Computed values

Compound	Space group	System	Functional	Result	observed
ZnIn₂SnSb₄	I4̄2m	interstitial Se atom	the study of a defect (r2SCAN, against HSE06's band edges)	defect formation energy at mid-gap under the most favorable growth conditions 2.19 eV; interstitial E_f at EF = Eg/2 (elemental chemical potential) 0.89 eV	-
Gd2MoO6	C2/c	element: O	r2SCAN, initial state alone	mean initial-state O 1s core-level binding energy 527.19 eV; initial-state ΔEB of O 1s (max − min over sites) 1.99 eV	-
ordered Hf₀.₅Zr₀.₅O₂	P2₁/c	interstitial Cu atom	DFT-r2SCAN	volume change on inserting one Cu atom 8.6 Å3; change in total magnetization of the cell upon insertion of one Cu atom 0.00 μB	-
Sm₁₀Te₁₉	P4₂/n	-	r2SCAN+rVV10	shear elastic modulus 32 GPa; elastic modulus (E) 82 GPa	-
Zn₃Ta₂O₈	C2/c	gap: HSE06	the Bethe-Salpeter equation (on r2SCAN's bands, from HSE06's gap)	E_opt (lowest bright exciton, band gap from HSE06) 4.66 eV	-
(101̄0) Sc₂BiSe surface	P6̄m2	-	RPBE	H adsorption energy (RPBE) -0.74 eV	-
(100) orthorhombic tricopper germanide surface	-	-	the study of adsorption in HSE06+D4 (starting from r2SCAN's structures)	adsorption energy of sulfur from HSE06 with the D4 dispersion correction -0.771 eV	-
Mg₂InSbN₄	Pc	-	DFT-r2SCAN	enthalpy of formation -0.44 eV/atom	-
Hf₃SnO₈	P2	-	HSEsol	volume per atom 11.9 A^3/atom	-
Ba₂Bi₂O₅	P2₁/m	-	DFT-HSE06	enthalpy of formation -1.93 eV/atom	-
(101̄4) NbVC₂ surface	R3̄m	-	DFT-r2SCAN	surface energy per unit area 1.39 J m-2	-
cubic scandium sesquioxide	-	-	DFT-r2SCAN	shear elastic modulus 87 GPa; elastic modulus (E) 225 GPa	shear modulus 90.52 GPa (sonic resonance), Young's modulus 227.6 GPa (sonic resonance)
Hf₁₆Al₂₄C₃₂Cl	P3m1	non-spin-polarized	DFT-r2SCAN	volume per atom 12.4 A^3/atom	-
wittichenite (BiCu₃S₃)	-	-	DFT-r2SCAN	enthalpy of formation -0.29 eV/atom	formation enthalpy -209.9 kJ/mol (powder, 298 K, EMF with solid electrolyte)
Ge₂OsSi₂₁O₄₈	P1	-	DFT-r2SCAN	volume per atom 12.8 A^3/atom	-
Sr₇Cu₁₆FeO₂₄	Cm	-	r2SCAN+U	frequency of the softest optical mode at the Brillouin-zone center 64 cm^-1	-